DFT results

DFT-PBEsol gives GaBP2 (space group P3m1) (uniaxial strain ε = +1% along [1-100]) a volume of 16 Å³ per atom.
vdW-DF-cx predicts that PoGa2S4 (space group I4/m) ((001) in-plane biaxial strain of +2.4%) has a volume of 24 Å³ per atom.
hybrid DFT (HSE06) predicts that SiGe (space group P6_3mc) ((10-10) in-plane biaxial strain of -0.5%) has a volume of 21 Å³ per atom.
hybrid DFT (HSE06) predicts that rutile VO2 (space group P4_2/mnm) ((110) in-plane biaxial strain of +0.75%) has a volume of 10 Å³ per atom. In experiments on unstrained VO2 (P42/mnm), the volume is 9.77 Å³/atom (diffraction).
optB88-vdW gives Pt3RhCu2Al6 (space group I4mm) ((001) in-plane biaxial strain of +2%) a volume of 14 Å³ per atom.
DFT (r2SCAN) predicts that In2O3 (space group Pbcn) (+3% biaxial strain in the (010) plane) has a volume of 13 Å³ per atom. Measurements on unstrained In2O3 (R-3c) find a volume of 12.61 Å³/atom (diffraction).
DFT-PBEsol predicts that 3R-CuGaO2 (uniaxial strain ε = +0.8% along [0001]) has a volume of 11 Å³ per atom. Experiment gives unstrained CuGaO2 (R-3m) a volume of 11.32 Å³/atom (diffraction).
DFT-PBEsol predicts that Zr4AgGa (space group I422) has a volume of 20 Å³ per atom.
rVV10 predicts that Hf4SnS6Se4 (space group P3m1) has a volume of 24 Å³ per atom.
vdW-DF2 gives ZrHfS3Te (space group P3m1) a volume of 27 Å³ per atom.
SevenNet-0 (machine-learned potential) predicts that CdHg6S7 (space group R3m) has a volume of 27 Å³ per atom.
EAM (force field) gives TiNiCuAl (space group F-43m) (P = 8 GPa) a volume of 13 Å³ per atom.
OFR2 predicts that InN (space group P-6m2) has a volume of 13 Å³ per atom. As measured, InN (P63mc) has a volume of 15.39 Å³/atom (diffraction).
DFT (r2SCAN) gives MgScPtAu (space group F-43m) a volume of 17 Å³ per atom.
DFT (r2SCAN) gives rock-salt ZrN (uniaxial strain ε = +3% along [111]) a volume of 12 Å³ per atom. When unstrained ZrN (Fm-3m) is measured, the volume is 11.99 Å³/atom (diffraction).
SevenNet-l3i5 (machine-learned potential) gives RhPt3 (space group Pm-3m) a volume of 15 Å³ per atom.